r2SCAN gives KZrO3 in C2/m a mean atomic volume of 14.5 A^3/atom. r2SCAN gives LuKF4 in P4/mmm a mean atomic volume of 14.7 A^3/atom. Experiment gives MoNi3 (Pmmn) a volume of 11.90 Å³/atom (diffraction). r2SCAN gives MoNi3 in P4/mmm (remark: doubtful) a mean atomic volume of 11.8 A^3/atom. MS-B86bl predicts that Nb6GeSb in Pm-3 ((1+1) SL) has a mean atomic volume of 17.6 A^3/atom.